Computed values

formula  space group  system  functional  remark  result  measured
IrSn  P-3m1  Li substituting for Ir, 1 in 18  PBEsol  -  density of states within about 0.4 eV of the Fermi level 0.434 states/eV per atom  -
TaNb3C2N2  No. 187  Vac_Ta^{0}, 32-atom cell, μ_i = μ_i(pure element)  mBEEF  doubtful: it includes the strain energy of another functional's geometry  formation energy 3.99 eV  -
Mg3Pd  P63/mmc  (11-20) surface, 6.9 Å film  r2SCAN  -  density of states within about 0.2 eV of the Fermi level 0.447 states/eV per atom  -
intermetallic Y3Rh4In7  No. 2  Y_Rh^{0} (9-fold site), 28-atom host supercell  HSE06  -  density of states within about 0.4 eV of the Fermi level 0.403 states/eV per atom  -
K2MoCl4Br2  C2/m  -  optPBE-vdW  doubtful: it includes the strain energy of another functional's geometry  formation energy -1.56 eV per atom  -
indium aluminum phosphide (In4Al3P7)  No. 160  P_Al^{0} (site 2 of 3), 42-atom host supercell  PBEsol  -  theoretical widest gap near the Fermi level 0.374 eV; theoretical gap between filled and empty levels 0.374 eV  -
intermetallic ZrAuCu4  No. 216  Vac_Zr^{0}, 24-atom cell, μ_i = μ_i(pure element)  r²SCAN+SOC  -  formation energy 3.31 eV  -
intermetallic TiNb2Cu  No. 99  vanadium on the Ti site, 1-in-8 replacement  r2SCAN  -  density of states within about 0.4 eV of the Fermi level 0.977 states/eV per atom  -
ZrTiNb2Mn8  P3m1  -  MS1  doubtful: the cells may be in different spin or electronic states, so their differences needn't come from the stated change  density of states within about 0.4 eV of the Fermi level 1.287 states/eV per atom  -
intermetallic ZrTiCu  -  (110) slab, approx. thickness 9 Å, Li instead of the outermost Cu  r2SCAN  -  magnetic moment 0.40 μB per atom  -
K3NbSe2Te2  No. 42  (110) surface plane, 12.1 Å thin film  r²SCAN+D3(BJ)  -  theoretical smallest direct gap 1.684 eV  -
intermetallic BaGa4Al3  No. 123  -  r2SCAN  -  density of states within about 0.4 eV of the Fermi level 0.269 states/eV per atom  -
Hf4SSeTe6  Pm  -  B1WC  -  theoretical widest gap near the Fermi level 0.510 eV; theoretical gap between filled and empty levels 0.510 eV  -
intermetallic MnNi2Al4  No. 166  Cu_Ni, 1-in-8 replacement  HSE06  doubtful: it includes the strain energy of another functional's geometry  substitution energy 1.42 eV  -
Cr5BSi3  No. 193  Ge_Si, 1-in-12 replacement  mBEEF  doubtful: it includes the strain energy of another functional's geometry  substitution energy 0.52 eV  -
galena (lead sulfide)  No. 225  Ni_Pb, 1-in-16 replacement  HSE06  -  substitution energy 0.50 eV  -
intermetallic CaPt4Ga6  No. 187  Ag_Pt (10-fold site), 1-in-12 replacement  PBEsol  -  density of states within about 0.4 eV of the Fermi level 0.352 states/eV per atom  -
intermetallic NiAg8In5  No. 6  Ni_Ag^{0} (site 7 of 8), 28-atom host supercell  r2SCAN  -  mean outward shift of the defect site's first shell of neighbours -0.059 Å; largest shift of a host atom 0.151 Å  -
intermetallic Ni3Sn7  No. 229  -  rev-vdW-DF2  doubtful  density of states within about 0.4 eV of the Fermi level 0.504 states/eV per atom  -
In2Ga2S3Te  No. 6  Pb_In (6-fold site), 1-in-8 replacement  AM05  -  net spin moment of the cell 0.996 μB; largest spin moment on one atom 0.173 μB  -
intermetallic Ba2EuCu6Al3  No. 12  -  PBEsol  -  bulk modulus 57 GPa  -
NiAs-type aluminum phosphide  -  Ir_Al, x_Ir = 4.17%  LDA  -  density of states within about 0.4 eV of the Fermi level 0.177 states/eV per atom  -
intermetallic Mo3IrPt2  No. 10  -  PBEsol  -  density of states within about 0.4 eV of the Fermi level 0.592 states/eV per atom  -
intermetallic Ni2AgSn  No. 40  (100) surface plane, 6.6 Å thin film  r2SCAN  -  work function 4.57 eV  -
BeTlSbCl6  P3  sheet, 2 layers  rev-vdW-DF2  -  cleavage energy 0.50 J/m²  -
intermetallic Pd2Cu3Ga8  No. 65  (010) surface plane, 18.4 Å thin film  HSE06  -  theoretical band gap 0.00 eV  -
InGeO3  No. 162  -  LDA  -  hole mass (harmonic mean over directions) 0.816 m_e  -
intermetallic Au2Ag2SnBi  No. 107  Sn_Bi^{0}, 30-atom cell, μ_i = μ_i(pure element)  r2SCAN  -  formation energy -0.23 eV  -
copper indium telluride (CuInTe2)  No. 122  As_In, 1-in-8 replacement  vdW-DF-cx  -  theoretical widest gap near the Fermi level 0.223 eV; theoretical gap between filled and empty levels 0.223 eV  undoped CuInTe2 (I-42d): band gap = 1.06 eV
Ca4CuAg3Co2O4S4  C222  -  BEEF-vdW  doubtful  magnetic moment 0.19 μB per atom  -
intermetallic Pd4Au5  -  (100) slab, thickness ≈ 8 Å, indexed as {110} in the underlying cubic cell, Zn substituted for the outermost Au  r2SCAN  -  theoretical band gap 0.00 eV  -
Ag2AlBSe4  I-4  (100) surface, 5.8 Å film  r2SCAN  doubtful: it includes the strain energy of another functional's geometry  surface energy 0.55 J/m²  -